Calculated properties

- GeSi3 (space group P3m1), (0001) in-plane biaxial strain of -2.4%: PBE strain energy per atom 16.69 meV per atom, avg. in-plane stress (+ = tension) -5.414 GPa
- epsilon-InSe, (0001) in-plane biaxial strain of -2%: B3PW91 calculated band gap 1.76 eV [expt.: unstrained InSe (P-6m2): band gap 1.31 eV (4 K, near-band-edge photoluminescence peak)]
- In2Ga2AlAs5 (space group R3m): PET-MAD-S 1.6 (machine-learned potential) atomic volume 25.1 A^3/atom
- Pb3SnTi2O9 (space group Cmmm): PBEsol atomic volume 12.6 A^3/atom